Crystal, Space group, System, Theory, Remark, Result, experiment
Mg2Tl, P-62m, (11-21) surface, DFT-r2SCAN, -, surface energy σ 0.57 J m-2, -
Sr2YIrO6, P2_1/c, -, DFT-r2SCAN, -, density ρ 6.68 g cm⁻³; energy relative to competing phases -20 meV per atom; cohesion energy 5.79 eV per atom; N(EF) 0.32 per eV per atom, -
Mg2SiO4 (magnesium orthosilicate), Cmc2_1, (130) face, DFT-r2SCAN, -, surface energy σ 0.88 J m-2, -
SrYSi4N7, P6_3mc, -, DFT-HSE06, -, theoretical direct gap Eg^dir 4.33 eV, -
AgAuF4 (silver tetrafluoroaurate), I4/mcm, -, PBE0, -, average volume per atom 15.8 A^3/atom, volume 15.12 Å³/atom (diffraction)
Ta3O8, Pmma, -, DFT-r2SCAN, -, average volume per atom 13.4 A^3/atom, volume 13.02 Å³/atom (diffraction)
SrCu2GeSe4, Ama2, -, HSEsol, -, theoretical energy gap 1.79 eV, -
NaAuTe, P63/mmc, -, DFT-r2SCAN, -, net magnetization 0.00 μB/atom, -
CuSnON, Pmc2_1, -, DFT-HSE06, -, average volume per atom 16.6 A^3/atom, -
BaAg3Cd2 (20-21) surface, P6/mmm, -, DFT-r2SCAN, -, surface energy σ 0.68 J m-2, -
YMoN2 (103) surface, Pnma, -, DFT-r2SCAN, -, surface energy σ 1.79 J m-2, -
TlMoO2(PO4), Fddd, -, DFT-HSE06, -, theoretical direct gap Eg^dir 3.91 eV; theoretical electronic band gap Eg with SOC included 3.82 eV, -
Ta5W5Mo2, P4/mmm, -, DFT-r2SCAN, -, density ρ 16.83 g cm⁻³; energy relative to competing phases -2 meV per atom; cohesion energy 7.72 eV per atom; N(EF) 0.46 per eV per atom, -
Ti2AlN MAX phase, -, -, anisotropic Eliashberg theory in r2SCAN, -, "anisotropic Migdal–Eliashberg critical temperature Tc (r²SCAN, SOC-corrected where applicable) 0.0 K", -
cubic magnesium hexafluorozirconate, -, -, DFT-r2SCAN, -, density ρ 3.01 g cm⁻³; energy relative to competing phases -2 meV per atom; cohesion energy 5.54 eV per atom, -
C2F4 (tetrafluoroethene), P2_1/c, -, DFT-HSE06, -, theoretical direct gap Eg^dir 6.42 eV, -
CaYMg, P4/nmm, -, DFT-r2SCAN, -, density ρ 2.60 g cm⁻³; energy relative to competing phases 26 meV per atom; cohesion energy 2.69 eV per atom; N(EF) 0.88 per eV per atom, -
K4CdAs2, R-3m, "bands: hse06, direction: fastest, kelvin: 300, field: 100, length: 50, screening: 0.0088", "ensemble Monte Carlo (on r2SCAN's valleys corrected by HSE06, with an input set by hand)", with an input chosen by hand, electron peak velocity v_peak 0.75 10⁷ cm/s; field strength at which the electron drift velocity rises to 90% of its maximum 5.2 kV/cm; threshold field Eth for peak electron velocity 6.7 kV/cm; (v_peak − vd(2E_peak))/v_peak for electrons 33 %; electron drift velocity at 100 kV/cm 0.23 10⁷ cm/s; ensemble-averaged electron energy at a field strength of 100 kV/cm 0.771 eV, -
BaNi2F6, Pnma, -, r2SCAN+U, -, theoretical direct gap Eg^dir 5.15 eV; theoretical electronic band gap Eg with SOC included 5.10 eV, -
ordered ZnTe0.5S0.5, Cm, -, the Bethe-Salpeter equation for an X-ray absorption spectrum (on r2SCAN's bands), -, X-ray absorption cross section at the first maximum of the sulfur K edge from the Bethe–Salpeter equation 0.29 Mb, -
Tc2Co, Cmcm, -, "Meep, on r2SCAN", -, contrast for dense lines and spaces on the mask 91.2 %; best focus (BF) difference between two pitches on the photomask 14.8 nm, -
AgInTeS, I2_12_12_1, "gap: G0W0, wavelength: 1310, height: 262", "r2SCAN with the gap of G0W0 from r2SCAN, with independent particles", -, maximum refractive index over all polarization directions at a wavelength of 1310 nm 2.83, -
ZnSnSbP, Cc, -, HSEsol, -, theoretical direct gap Eg^dir 0.98 eV; density ρ 5.37 g cm⁻³; energy relative to competing phases 25 meV per atom, -
MnCr2Se4 (100) surface, C2/m, -, DFT-r2SCAN, -, surface energy σ 0.55 J m-2, -